Relaxed structures from a DFT study of Fe on C's site in Si2CN4 (Aea2)

They can include metastable forms and reference structures, such as a clean host or a free molecule. Learned potentials proposed many of the starting structures, and made any amorphous part.

A periodic cell (C11FeN48Si24, net moment 2 μB), relaxed in HSE06 with forces of up to 0.21 eV/Å left:
84
Lattice="10.9346 0 0 5.4673 -6.963 -7.2743 5.4673 6.963 -7.2743" pbc="T T T"
C 16.365 0.019 -14.328
Fe 10.394 -0.172 -13.47
N 19.763 -1.032 -12.217
C 19.196 0.041 -11.991
N 13.851 -1.166 -11.855
C 13.68 0.021 -11.872
N 18.744 1.122 -11.806
N 13.514 1.208 -11.825
Si 13.161 -4.152 -9.693
Si 7.688 -4.109 -9.718
Si 10.427 -2.823 -9.707
Si 15.887 -2.837 -9.694
Si 11.438 2.839 -9.715
Si 16.922 2.802 -9.723
Si 14.188 4.139 -9.699
Si 8.696 4.151 -9.708
N 10.777 -1.178 -9.513
N 16.295 -1.216 -9.45
C 10.919 0.014 -9.516
C 16.437 -0.026 -9.502
N 11.048 1.206 -9.488
N 16.593 1.161 -9.513
N 7.488 3.178 -8.952
N 12.948 3.19 -8.963
N 15.679 3.695 -8.959
N 10.217 3.802 -8.958
N 11.647 -3.772 -8.945
N 17.106 -3.809 -8.947
N 8.913 -3.17 -8.95
N 14.373 -3.181 -8.941
Si 11.459 -4.137 -7.274
Si 8.736 -2.818 -7.275
Si 14.187 -2.807 -7.271
Si 7.7 2.783 -7.284
Si 13.115 2.807 -7.297
Si 15.927 4.002 -7.289
Si 10.385 4.163 -7.284
Si 5.971 -4.121 -7.249
C 8.275 -0.008 -7.08
C 13.566 -0.023 -7.077
N 8.239 1.19 -7.11
N 13.435 1.167 -7.082
N 11.032 -5.753 -7.027
N 8.322 -1.203 -7.006
N 13.679 -1.216 -7.024
N 5.731 5.501 -7.035
N 10.767 5.79 -7.025
N 5.325 -5.573 -6.712
N 7.525 -3.8 -6.539
N 12.995 -3.835 -6.527
N 10.261 -3.141 -6.525
N 15.728 -3.034 -6.544
N 6.156 2.952 -6.527
N 11.619 3.211 -6.533
N 14.381 3.704 -6.547
N 8.873 3.805 -6.527
Si 7.657 -4.137 -4.856
Si 11.49 2.876 -4.854
Si 14.277 4.158 -4.904
Si 13.088 -4.139 -4.848
Si 4.909 -2.806 -4.849
Si 10.378 -2.755 -4.85
Si 6.034 2.748 -4.828
Si 8.727 4.164 -4.85
N 10.714 -1.114 -4.604
C 10.988 0.054 -4.609
N 11.271 1.221 -4.571
N 5.167 -1.183 -4.482
C 5.448 -0.021 -4.49
N 5.723 1.143 -4.43
N 6.147 -3.747 -4.108
N 11.6 -3.729 -4.108
N 3.414 -3.256 -4.097
N 8.867 -3.144 -4.112
N 7.529 3.186 -4.091
N 12.977 3.374 -4.095
N 4.808 3.739 -4.106
N 10.239 3.783 -4.1
C 2.734 0.019 -2.301
N 2.637 1.216 -2.338
N 2.846 -1.175 -2.246
C 8.234 -0.004 -2.169
N 8.063 1.182 -2.172
N 8.401 -1.192 -2.112

A periodic cell (C11FeN48Si24, net moment 4 μB), relaxed in HSE06:
84
Lattice="10.9346 0 0 5.4673 -6.963 -7.2743 5.4673 6.963 -7.2743" pbc="T T T"
C 16.374 0.016 -14.328
Fe 10.316 -0.147 -13.482
N 19.736 -1.029 -12.214
C 19.174 0.044 -11.973
N 13.856 -1.171 -11.851
C 13.679 0.015 -11.875
N 18.739 1.131 -11.795
N 13.498 1.201 -11.837
Si 13.162 -4.152 -9.697
Si 7.691 -4.113 -9.717
Si 10.43 -2.827 -9.711
Si 15.887 -2.839 -9.698
Si 11.443 2.838 -9.715
Si 16.924 2.802 -9.714
Si 8.702 4.148 -9.703
Si 14.198 4.135 -9.693
N 10.776 -1.181 -9.516
N 16.292 -1.218 -9.452
C 10.922 0.01 -9.517
C 16.442 -0.029 -9.506
N 11.055 1.202 -9.493
N 16.607 1.155 -9.521
N 17.108 -3.808 -8.95
N 8.917 -3.174 -8.951
N 7.499 3.169 -8.953
N 12.953 3.187 -8.963
N 15.682 3.688 -8.954
N 10.223 3.798 -8.955
N 11.65 -3.772 -8.944
N 14.374 -3.184 -8.942
Si 5.973 -4.111 -7.255
Si 11.466 -4.138 -7.274
Si 8.739 -2.824 -7.277
Si 14.192 -2.806 -7.274
Si 7.7 2.776 -7.284
Si 13.125 2.808 -7.296
Si 15.947 4.034 -7.282
Si 10.388 4.16 -7.281
C 8.282 -0.013 -7.08
C 13.574 -0.023 -7.075
N 8.248 1.184 -7.108
N 13.442 1.166 -7.076
N 11.049 -5.757 -7.026
N 8.329 -1.209 -7.008
N 13.686 -1.216 -7.027
N 5.65 5.552 -7.02
N 10.77 5.789 -7.024
N 5.245 -5.537 -6.73
N 7.525 -3.802 -6.542
N 13 -3.831 -6.524
N 10.263 -3.149 -6.526
N 15.736 -3.024 -6.54
N 6.158 2.942 -6.535
N 11.625 3.209 -6.535
N 14.386 3.707 -6.55
N 8.878 3.796 -6.527
Si 7.663 -4.136 -4.86
Si 10.381 -2.762 -4.851
Si 11.493 2.872 -4.857
Si 8.729 4.159 -4.853
Si 14.278 4.15 -4.909
Si 13.089 -4.128 -4.843
Si 4.917 -2.802 -4.843
Si 6.035 2.751 -4.838
N 10.718 -1.12 -4.611
C 10.985 0.05 -4.616
N 11.262 1.218 -4.576
N 5.177 -1.179 -4.474
C 5.454 -0.016 -4.483
N 5.725 1.149 -4.42
N 6.154 -3.751 -4.109
N 11.602 -3.728 -4.102
N 3.42 -3.253 -4.095
N 8.871 -3.147 -4.109
N 7.529 3.184 -4.094
N 12.98 3.365 -4.096
N 4.809 3.743 -4.11
N 10.241 3.779 -4.103
C 2.731 0.015 -2.294
N 2.626 1.211 -2.324
N 2.853 -1.178 -2.246
C 8.236 -0.006 -2.174
N 8.061 1.181 -2.176
N 8.408 -1.192 -2.111

A periodic cell (C11FeN48Si24, charge -1, net moment 1 μB), relaxed in HSE06:
84
Lattice="10.9346 0 0 5.4673 -6.963 -7.2743 5.4673 6.963 -7.2743" pbc="T T T"
C 16.37 0.017 -14.342
Fe 10.189 -0.062 -13.38
C 19.507 0.175 -12.262
N 19.823 -1.068 -12.201
C 13.683 0.037 -11.877
N 13.871 -1.149 -11.842
N 18.708 1.038 -11.808
N 13.51 1.222 -11.845
Si 7.687 -4.114 -9.71
Si 13.166 -4.143 -9.696
Si 10.43 -2.836 -9.716
Si 15.894 -2.836 -9.685
Si 11.437 2.836 -9.725
Si 16.921 2.794 -9.714
Si 8.697 4.133 -9.721
Si 14.186 4.136 -9.702
N 10.799 -1.192 -9.514
C 10.926 0.001 -9.542
C 16.427 -0.021 -9.47
N 11.056 1.194 -9.527
N 16.294 -1.213 -9.447
N 16.551 1.169 -9.426
N 12.946 3.181 -8.961
N 15.681 3.721 -8.968
N 10.214 3.784 -8.951
N 11.653 -3.775 -8.944
N 17.107 -3.811 -8.937
N 8.921 -3.175 -8.947
N 14.375 -3.18 -8.939
N 7.489 3.18 -8.945
Si 11.472 -4.141 -7.271
Si 8.751 -2.807 -7.276
Si 14.184 -2.827 -7.262
Si 7.688 2.811 -7.278
Si 13.103 2.791 -7.292
Si 15.889 4.033 -7.285
Si 10.386 4.163 -7.281
Si 5.964 -4.123 -7.23
N 11.006 -5.753 -7.057
C 8.29 0.019 -7.07
C 13.535 -0.045 -7.083
N 13.382 1.141 -7.09
N 8.205 1.214 -7.061
N 8.391 -1.174 -7.029
N 13.662 -1.235 -7.032
N 5.554 5.573 -6.975
N 10.789 5.786 -7.042
N 5.366 -5.57 -6.667
N 7.524 -3.752 -6.538
N 12.998 -3.849 -6.528
N 10.271 -3.146 -6.525
N 15.733 -3.004 -6.54
N 6.157 3.019 -6.52
N 11.605 3.197 -6.53
N 14.364 3.656 -6.535
N 8.873 3.822 -6.521
Si 7.659 -4.117 -4.867
Si 14.272 4.188 -4.901
Si 13.116 -4.264 -4.848
Si 4.89 -2.808 -4.842
Si 10.413 -2.79 -4.844
Si 6.038 2.756 -4.831
Si 11.492 2.869 -4.846
Si 8.736 4.18 -4.843
N 10.759 -1.143 -4.592
C 10.988 0.035 -4.605
N 11.224 1.213 -4.575
N 5.107 -1.171 -4.453
C 5.457 -0.028 -4.506
N 5.809 1.117 -4.497
N 11.617 -3.771 -4.103
N 6.164 -3.71 -4.103
N 3.408 -3.282 -4.098
N 8.884 -3.146 -4.113
N 7.532 3.205 -4.092
N 12.98 3.344 -4.091
N 4.79 3.686 -4.093
N 10.243 3.782 -4.093
N 2.85 -1.186 -2.254
C 2.73 0.007 -2.289
N 2.628 1.205 -2.305
C 8.225 -0.003 -2.185
N 8.069 1.185 -2.196
N 8.371 -1.193 -2.134

A periodic cell (C11FeN48Si24, charge -1, net moment 3 μB), relaxed in HSE06 with forces of up to 0.24 eV/Å left:
84
Lattice="10.9346 0 0 5.4673 -6.963 -7.2743 5.4673 6.963 -7.2743" pbc="T T T"
C 16.374 0.012 -14.347
Fe 10.186 -0.054 -13.351
N 19.809 -1.077 -12.155
C 19.427 0.135 -12.245
C 13.686 0.038 -11.88
N 13.888 -1.144 -11.842
N 18.673 1.038 -11.821
N 13.492 1.221 -11.85
Si 7.684 -4.125 -9.704
Si 13.17 -4.145 -9.701
Si 10.433 -2.843 -9.716
Si 15.899 -2.843 -9.689
Si 11.443 2.837 -9.721
Si 16.912 2.791 -9.707
Si 8.695 4.125 -9.721
Si 14.196 4.134 -9.696
N 10.799 -1.195 -9.526
N 16.321 -1.226 -9.453
C 10.928 -0.001 -9.547
C 16.442 -0.032 -9.476
N 11.057 1.192 -9.537
N 16.557 1.159 -9.436
N 7.489 3.169 -8.95
N 12.951 3.181 -8.959
N 15.679 3.707 -8.957
N 10.214 3.781 -8.954
N 11.658 -3.779 -8.943
N 17.103 -3.821 -8.925
N 8.921 -3.182 -8.947
N 14.38 -3.179 -8.939
Si 11.478 -4.145 -7.271
Si 8.762 -2.802 -7.277
Si 14.186 -2.817 -7.263
Si 7.681 2.809 -7.278
Si 13.113 2.798 -7.288
Si 15.903 4.103 -7.275
Si 10.388 4.156 -7.283
Si 5.973 -4.109 -7.216
N 11.012 -5.758 -7.061
C 8.299 0.021 -7.074
C 13.536 -0.041 -7.086
N 13.402 1.147 -7.091
N 8.221 1.216 -7.066
N 8.395 -1.173 -7.035
N 13.641 -1.234 -7.035
N 5.475 5.644 -7.014
N 10.796 5.781 -7.044
N 5.374 -5.532 -6.603
N 13.008 -3.855 -6.53
N 7.535 -3.743 -6.535
N 10.278 -3.15 -6.523
N 15.739 -2.979 -6.543
N 6.149 3.012 -6.54
N 11.607 3.192 -6.527
N 14.366 3.671 -6.533
N 8.873 3.824 -6.526
Si 7.658 -4.112 -4.864
Si 6.044 2.757 -4.853
Si 14.28 4.162 -4.897
Si 13.102 -4.252 -4.849
Si 4.889 -2.798 -4.841
Si 10.411 -2.79 -4.841
Si 11.492 2.864 -4.844
Si 8.737 4.181 -4.848
N 10.762 -1.146 -4.598
C 10.992 0.032 -4.607
N 11.229 1.209 -4.573
C 5.459 -0.025 -4.511
N 5.826 1.115 -4.511
N 5.092 -1.164 -4.445
N 11.612 -3.772 -4.099
N 6.16 -3.705 -4.101
N 3.409 -3.295 -4.1
N 8.884 -3.148 -4.111
N 7.531 3.21 -4.095
N 12.98 3.336 -4.084
N 4.799 3.678 -4.092
N 10.242 3.778 -4.096
N 2.848 -1.195 -2.254
C 2.731 -0.001 -2.288
N 2.634 1.197 -2.306
N 8.352 -1.196 -2.151
C 8.223 -0.005 -2.197
N 8.081 1.187 -2.196

A periodic cell (C11FeN48Si24, charge +1, net moment 1 μB), relaxed in HSE06 with forces of up to 0.27 eV/Å left:
84
Lattice="10.9346 0 0 5.4673 -6.963 -7.2743 5.4673 6.963 -7.2743" pbc="T T T"
C 16.361 0.024 -14.319
Fe 10.442 -0.147 -13.424
N 19.86 -0.97 -12.284
C 19.241 0.085 -12.028
N 13.839 -1.175 -11.862
C 13.675 0.013 -11.868
N 18.759 1.142 -11.826
N 13.496 1.199 -11.824
Si 13.16 -4.155 -9.696
Si 7.692 -4.103 -9.727
Si 10.432 -2.819 -9.708
Si 15.884 -2.839 -9.703
Si 11.431 2.84 -9.717
Si 16.937 2.785 -9.74
Si 14.183 4.146 -9.701
Si 8.694 4.162 -9.708
N 10.773 -1.176 -9.505
C 10.914 0.016 -9.506
C 16.453 -0.039 -9.51
N 16.611 1.148 -9.536
N 11.04 1.209 -9.482
N 16.314 -1.227 -9.442
N 8.914 -3.17 -8.954
N 7.49 3.177 -8.953
N 12.945 3.194 -8.967
N 15.688 3.678 -8.968
N 10.214 3.813 -8.962
N 11.645 -3.776 -8.949
N 17.099 -3.825 -8.944
N 14.373 -3.179 -8.948
Si 5.995 -4.086 -7.253
Si 11.456 -4.138 -7.278
Si 8.741 -2.821 -7.279
Si 14.18 -2.802 -7.284
Si 7.716 2.76 -7.294
Si 13.085 2.796 -7.304
Si 15.887 3.87 -7.302
Si 10.377 4.173 -7.287
C 8.264 -0.026 -7.073
C 13.576 -0.021 -7.079
N 8.239 1.172 -7.108
N 13.441 1.168 -7.085
N 11.035 -5.749 -7.013
N 8.296 -1.221 -6.994
N 13.699 -1.211 -7.024
N 10.757 5.796 -7.016
N 5.494 5.469 -6.871
N 5.358 -5.587 -6.655
N 7.529 -3.814 -6.534
N 12.995 -3.828 -6.535
N 10.261 -3.134 -6.53
N 15.721 -3.065 -6.545
N 6.164 2.936 -6.531
N 11.606 3.212 -6.538
N 14.37 3.682 -6.542
N 8.863 3.805 -6.535
Si 13.081 -4.104 -4.857
Si 10.377 -2.741 -4.858
Si 11.493 2.883 -4.857
Si 8.729 4.157 -4.854
Si 14.287 4.18 -4.907
Si 7.665 -4.14 -4.845
Si 4.91 -2.806 -4.844
Si 6.037 2.743 -4.817
N 10.719 -1.104 -4.604
C 11.004 0.063 -4.609
N 11.302 1.227 -4.566
N 5.177 -1.186 -4.499
C 5.443 -0.021 -4.5
N 5.7 1.147 -4.433
N 6.143 -3.759 -4.115
N 11.596 -3.721 -4.114
N 3.411 -3.242 -4.1
N 8.868 -3.138 -4.11
N 7.533 3.177 -4.096
N 12.977 3.418 -4.096
N 4.813 3.756 -4.116
N 10.238 3.781 -4.104
N 2.64 1.222 -2.368
C 2.726 0.025 -2.313
N 2.814 -1.172 -2.229
C 8.253 -0.001 -2.157
N 8.076 1.184 -2.16
N 8.44 -1.186 -2.089

A periodic cell (C11FeN48Si24, charge +1, net moment 5 μB), relaxed in HSE06 with forces of up to 0.47 eV/Å left:
84
Lattice="10.9346 0 0 5.4673 -6.963 -7.2743 5.4673 6.963 -7.2743" pbc="T T T"
C 16.388 0.014 -14.317
Fe 10.101 -0.04 -13.37
N 19.697 -1.057 -12.213
C 19.143 0.026 -11.954
N 13.847 -1.185 -11.858
C 13.679 0.001 -11.88
N 13.497 1.186 -11.844
N 18.81 1.153 -11.827
Si 13.163 -4.153 -9.701
Si 7.701 -4.116 -9.713
Si 10.437 -2.827 -9.708
Si 15.889 -2.822 -9.704
Si 11.454 2.825 -9.711
Si 16.936 2.817 -9.71
Si 14.19 4.146 -9.698
Si 8.725 4.158 -9.704
N 10.794 -1.184 -9.524
C 10.928 0.007 -9.503
C 16.427 -0.008 -9.499
N 11.042 1.201 -9.465
N 16.576 1.181 -9.512
N 16.294 -1.199 -9.45
N 17.115 -3.794 -8.959
N 8.92 -3.164 -8.954
N 14.378 -3.183 -8.951
N 7.516 3.175 -8.961
N 12.972 3.166 -8.963
N 10.245 3.807 -8.959
N 15.71 3.758 -8.959
N 11.65 -3.78 -8.945
Si 6.014 -4.119 -7.283
Si 11.46 -4.142 -7.274
Si 8.741 -2.815 -7.279
Si 14.204 -2.823 -7.283
Si 7.712 2.789 -7.293
Si 13.118 2.782 -7.297
Si 15.896 4.022 -7.285
Si 10.406 4.163 -7.282
C 8.239 -0.012 -7.062
C 13.628 -0.032 -7.052
N 8.174 1.184 -7.07
N 13.457 1.153 -7.054
N 11.054 -5.757 -7.008
N 8.306 -1.209 -7.007
N 13.787 -1.219 -6.997
N 10.801 5.785 -7.013
N 5.4 -5.677 -6.889
N 5.393 5.662 -6.892
N 7.535 -3.812 -6.537
N 12.999 -3.824 -6.53
N 10.262 -3.144 -6.529
N 15.728 -3.144 -6.53
N 6.18 3.066 -6.537
N 11.627 3.19 -6.538
N 14.379 3.696 -6.539
N 8.89 3.801 -6.538
Si 7.675 -4.152 -4.851
Si 10.382 -2.759 -4.855
Si 11.483 2.858 -4.859
Si 14.264 4.11 -4.891
Si 8.742 4.153 -4.859
Si 13.09 -4.081 -4.848
Si 4.937 -2.818 -4.847
Si 6.043 2.771 -4.843
N 5.243 -1.194 -4.554
N 10.711 -1.123 -4.602
C 5.473 -0.019 -4.574
C 10.979 0.046 -4.605
N 11.255 1.213 -4.559
N 5.699 1.156 -4.534
N 6.152 -3.789 -4.115
N 11.606 -3.727 -4.101
N 3.429 -3.23 -4.101
N 8.879 -3.158 -4.105
N 7.539 3.177 -4.101
N 12.974 3.337 -4.091
N 4.808 3.748 -4.112
N 10.25 3.787 -4.104
C 2.741 0.017 -2.276
N 2.632 1.212 -2.293
N 2.854 -1.177 -2.225
C 8.221 -0.006 -2.172
N 8.064 1.182 -2.172
N 8.376 -1.195 -2.101

A periodic cell (C11FeN48Si24, charge +2, net moment 2 μB), relaxed in DD-RSH-CAM:
84
Lattice="10.9346 0 0 5.4673 -6.963 -7.2743 5.4673 6.963 -7.2743" pbc="T T T"
C 16.373 0.028 -14.324
Fe 10.504 -0.096 -13.155
N 19.835 -0.972 -12.251
C 19.21 0.093 -12.02
N 13.763 -1.184 -11.902
C 13.628 0.002 -11.91
N 13.416 1.178 -11.898
N 18.81 1.176 -11.875
Si 13.148 -4.181 -9.677
Si 7.688 -4.098 -9.698
Si 10.434 -2.812 -9.689
Si 15.861 -2.835 -9.687
Si 16.953 2.76 -9.734
Si 11.418 2.851 -9.697
Si 14.179 4.129 -9.683
Si 8.693 4.181 -9.684
N 16.712 1.113 -9.578
N 10.766 -1.161 -9.537
C 10.917 0.023 -9.511
C 16.448 -0.047 -9.522
N 11.053 1.207 -9.504
N 16.202 -1.207 -9.436
N 15.66 3.578 -8.953
N 11.644 -3.764 -8.93
N 17.11 -3.763 -8.924
N 8.926 -3.18 -8.939
N 14.373 -3.236 -8.926
N 7.48 3.208 -8.933
N 12.92 3.22 -8.939
N 10.2 3.803 -8.933
Si 11.454 -4.134 -7.261
Si 8.752 -2.807 -7.271
Si 14.179 -2.797 -7.284
Si 7.729 2.771 -7.289
Si 13.051 2.789 -7.288
Si 15.842 3.733 -7.307
Si 10.372 4.185 -7.265
Si 6.005 -4.019 -7.244
N 13.787 -1.182 -7.066
C 8.272 -0.009 -7.09
C 13.592 -0.01 -7.103
N 8.178 1.177 -7.103
N 13.392 1.164 -7.103
N 11.101 -5.761 -7.018
N 8.374 -1.19 -7.04
N 10.723 5.814 -7.023
N 5.465 5.381 -6.93
N 5.408 -5.562 -6.719
N 12.977 -3.771 -6.514
N 7.52 -3.745 -6.51
N 10.246 -3.166 -6.506
N 15.69 -3.108 -6.5
N 6.186 2.992 -6.494
N 11.601 3.238 -6.507
N 14.356 3.654 -6.512
N 8.867 3.794 -6.51
Si 14.265 4.136 -4.874
Si 7.656 -4.122 -4.838
Si 13.079 -4.046 -4.847
Si 4.915 -2.795 -4.818
Si 10.374 -2.747 -4.845
Si 6.03 2.746 -4.786
Si 11.469 2.871 -4.839
Si 8.719 4.144 -4.835
N 10.701 -1.106 -4.621
C 10.972 0.056 -4.622
N 11.252 1.218 -4.58
N 5.23 -1.179 -4.528
C 5.434 -0.011 -4.528
N 5.628 1.162 -4.473
N 6.14 -3.757 -4.092
N 11.603 -3.708 -4.09
N 3.413 -3.218 -4.075
N 8.876 -3.167 -4.084
N 7.521 3.17 -4.072
N 12.964 3.385 -4.075
N 4.814 3.782 -4.107
N 10.225 3.784 -4.083
C 2.712 0.035 -2.28
N 2.579 1.22 -2.31
N 2.835 -1.151 -2.21
C 8.267 -0.026 -2.155
N 8.001 1.132 -2.188
N 8.553 -1.187 -2.055

A periodic cell (C11FeN48Si24, net moment 4 μB), relaxed in DD-RSH-CAM:
84
Lattice="10.9346 0 0 5.4673 -6.963 -7.2743 5.4673 6.963 -7.2743" pbc="T T T"
C 16.386 0.008 -14.349
Fe 10.328 -0.183 -13.491
N 19.711 -1.035 -12.212
C 19.175 0.047 -11.983
N 13.894 -1.154 -11.874
C 13.674 0.017 -11.911
N 13.444 1.188 -11.899
N 18.788 1.148 -11.839
Si 13.166 -4.157 -9.687
Si 7.687 -4.112 -9.698
Si 10.435 -2.83 -9.705
Si 15.88 -2.83 -9.693
Si 11.439 2.839 -9.705
Si 16.927 2.798 -9.705
Si 14.2 4.125 -9.681
Si 8.696 4.156 -9.681
N 16.652 1.142 -9.555
N 10.754 -1.174 -9.539
N 16.236 -1.199 -9.479
C 10.926 0.008 -9.537
C 16.436 -0.026 -9.531
N 11.085 1.189 -9.525
N 11.662 -3.757 -8.928
N 17.124 -3.745 -8.928
N 8.935 -3.2 -8.938
N 14.384 -3.205 -8.925
N 7.486 3.191 -8.933
N 12.933 3.214 -8.944
N 15.662 3.632 -8.941
N 10.208 3.773 -8.934
Si 11.474 -4.145 -7.265
Si 8.759 -2.816 -7.272
Si 14.183 -2.792 -7.27
Si 7.698 2.771 -7.272
Si 13.112 2.81 -7.286
Si 15.947 3.991 -7.271
Si 10.382 4.156 -7.268
Si 5.978 -4.033 -7.238
N 8.404 -1.191 -7.052
N 13.691 -1.198 -7.074
C 8.32 -0.004 -7.114
C 13.553 -0.016 -7.11
N 8.254 1.182 -7.14
N 13.392 1.16 -7.109
N 10.743 5.794 -7.051
N 11.106 -5.777 -7.049
N 5.632 5.483 -7.038
N 5.28 -5.475 -6.751
N 12.992 -3.798 -6.507
N 7.519 -3.734 -6.517
N 10.259 -3.186 -6.507
N 15.708 -3.012 -6.506
N 6.166 2.908 -6.517
N 11.625 3.226 -6.514
N 14.386 3.665 -6.526
N 8.88 3.781 -6.509
Si 7.655 -4.127 -4.85
Si 14.271 4.13 -4.898
Si 13.096 -4.107 -4.834
Si 4.91 -2.78 -4.815
Si 10.384 -2.775 -4.841
Si 6.039 2.748 -4.825
Si 11.486 2.859 -4.845
Si 8.731 4.161 -4.843
N 10.705 -1.125 -4.639
C 10.972 0.038 -4.638
N 11.246 1.2 -4.603
N 5.174 -1.161 -4.462
C 5.459 -0.007 -4.466
N 5.741 1.146 -4.402
N 6.151 -3.731 -4.093
N 11.615 -3.72 -4.086
N 3.417 -3.24 -4.072
N 8.884 -3.179 -4.09
N 7.522 3.209 -4.075
N 12.976 3.345 -4.08
N 4.8 3.728 -4.097
N 10.234 3.759 -4.087
C 2.714 0.017 -2.271
N 2.563 1.202 -2.285
N 2.88 -1.163 -2.239
C 8.244 -0.01 -2.201
N 8.047 1.167 -2.198
N 8.439 -1.186 -2.149

A periodic cell (C11FeN48Si24, charge -1, net moment 5 μB), relaxed in DD-RSH-CAM with forces of up to 0.18 eV/Å left:
84
Lattice="10.9346 0 0 5.4673 -6.963 -7.2743 5.4673 6.963 -7.2743" pbc="T T T"
C 16.388 0.013 -14.357
Fe 10.469 -0.154 -13.582
N 19.683 -1.06 -12.192
C 19.181 0.032 -11.991
N 13.924 -1.134 -11.863
C 13.682 0.035 -11.901
N 13.443 1.203 -11.882
N 18.787 1.135 -11.842
Si 7.666 -4.117 -9.685
Si 13.164 -4.15 -9.688
Si 10.425 -2.833 -9.712
Si 15.883 -2.843 -9.682
Si 16.927 2.788 -9.71
Si 11.435 2.85 -9.714
Si 8.689 4.15 -9.687
Si 14.205 4.122 -9.684
N 10.738 -1.17 -9.551
C 10.921 0.01 -9.557
N 16.661 1.131 -9.559
N 16.239 -1.207 -9.5
C 16.443 -0.036 -9.543
N 11.095 1.19 -9.544
N 11.659 -3.75 -8.929
N 17.11 -3.755 -8.915
N 8.926 -3.204 -8.94
N 14.377 -3.197 -8.929
N 7.483 3.18 -8.934
N 12.927 3.229 -8.945
N 15.655 3.609 -8.942
N 10.198 3.766 -8.932
Si 11.485 -4.136 -7.264
Si 8.749 -2.822 -7.272
Si 14.188 -2.768 -7.271
Si 7.695 2.763 -7.27
Si 13.104 2.819 -7.287
Si 15.961 3.959 -7.26
Si 10.369 4.158 -7.269
Si 5.917 -4.064 -7.197
N 8.316 1.194 -7.157
N 11.121 -5.775 -7.06
N 8.449 -1.179 -7.072
N 13.575 -1.2 -7.138
C 8.367 0.006 -7.131
C 13.492 -0.014 -7.142
N 13.373 1.168 -7.113
N 10.731 5.8 -7.061
N 5.717 5.39 -7.011
N 5.308 -5.442 -6.645
N 13 -3.79 -6.509
N 7.498 -3.698 -6.516
N 10.257 -3.193 -6.509
N 15.723 -2.852 -6.532
N 6.158 2.816 -6.514
N 11.615 3.234 -6.508
N 14.383 3.653 -6.521
N 8.87 3.787 -6.502
Si 7.638 -4.114 -4.868
Si 14.265 4.138 -4.897
Si 13.116 -4.14 -4.844
Si 4.901 -2.756 -4.832
Si 10.389 -2.794 -4.841
Si 6.036 2.731 -4.816
Si 11.481 2.856 -4.839
Si 8.729 4.178 -4.839
N 10.714 -1.139 -4.64
C 10.973 0.026 -4.645
N 11.238 1.191 -4.618
N 5.132 -1.146 -4.384
C 5.45 -0.002 -4.397
N 5.764 1.143 -4.329
N 6.157 -3.686 -4.087
N 11.625 -3.736 -4.093
N 3.416 -3.24 -4.077
N 8.887 -3.187 -4.091
N 7.52 3.222 -4.078
N 12.968 3.336 -4.074
N 4.79 3.711 -4.098
N 10.228 3.754 -4.082
C 2.703 0.01 -2.269
N 2.562 1.195 -2.293
N 2.864 -1.172 -2.235
N 8.453 -1.181 -2.165
C 8.255 -0.005 -2.208
N 8.054 1.172 -2.205

A periodic cell (C11FeN48Si24, charge -2, net moment 2 μB), relaxed in DD-RSH-CAM with forces of up to 0.11 eV/Å left:
84
Lattice="10.9346 0 0 5.4673 -6.963 -7.2743 5.4673 6.963 -7.2743" pbc="T T T"
C 16.403 -0.007 -14.379
Fe 10.15 -0.031 -13.464
C 19.371 0.047 -12.162
N 19.375 -1.189 -11.869
N 13.957 -1.129 -11.895
C 13.686 0.03 -11.941
N 13.443 1.198 -11.924
N 18.763 1.089 -11.774
Si 7.686 -4.137 -9.702
Si 13.18 -4.132 -9.7
Si 10.436 -2.845 -9.726
Si 15.895 -2.799 -9.708
Si 11.462 2.828 -9.714
Si 16.921 2.823 -9.692
Si 8.708 4.128 -9.696
Si 14.223 4.14 -9.679
C 10.949 -0.009 -9.556
N 10.77 -1.188 -9.526
N 16.215 -1.163 -9.511
C 16.396 0.014 -9.518
N 11.137 1.17 -9.545
N 16.553 1.189 -9.465
N 11.679 -3.749 -8.934
N 17.147 -3.683 -8.938
N 8.949 -3.235 -8.941
N 14.397 -3.183 -8.935
N 7.498 3.179 -8.937
N 12.954 3.218 -8.947
N 10.222 3.746 -8.94
N 15.694 3.727 -8.93
Si 11.509 -4.155 -7.272
Si 5.963 -3.986 -7.251
Si 8.781 -2.831 -7.284
Si 14.189 -2.795 -7.265
Si 7.68 2.771 -7.276
Si 13.133 2.824 -7.279
Si 10.389 4.137 -7.276
Si 15.962 4.112 -7.214
N 11.115 -5.792 -7.103
N 8.475 -1.189 -7.082
N 13.64 -1.205 -7.105
C 8.358 -0.004 -7.133
C 13.523 -0.02 -7.129
N 8.265 1.179 -7.143
N 13.373 1.157 -7.118
N 10.745 5.78 -7.082
N 5.173 -5.363 -6.851
N 5.644 5.512 -6.776
N 13.011 -3.811 -6.507
N 7.517 -3.704 -6.524
N 10.273 -3.219 -6.509
N 15.731 -2.903 -6.512
N 6.153 2.875 -6.539
N 11.625 3.21 -6.515
N 14.382 3.666 -6.513
N 8.885 3.77 -6.516
Si 7.657 -4.117 -4.865
Si 8.742 4.179 -4.858
Si 14.242 4.163 -4.877
Si 13.145 -4.248 -4.827
Si 4.904 -2.762 -4.811
Si 10.42 -2.827 -4.838
Si 6.039 2.766 -4.848
Si 11.488 2.831 -4.845
N 10.735 -1.17 -4.653
C 10.937 0.005 -4.662
N 11.135 1.181 -4.64
N 5.157 -1.149 -4.39
C 5.49 -0.006 -4.444
N 5.825 1.133 -4.427
N 11.644 -3.751 -4.083
N 6.167 -3.708 -4.095
N 3.423 -3.244 -4.081
N 8.905 -3.198 -4.09
N 7.527 3.242 -4.087
N 12.991 3.194 -4.096
N 4.785 3.675 -4.089
N 10.246 3.765 -4.096
N 2.892 -1.189 -2.222
N 8.394 -1.17 -2.229
C 2.695 -0.013 -2.219
C 8.239 0.01 -2.24
N 2.514 1.168 -2.197
N 8.064 1.191 -2.232
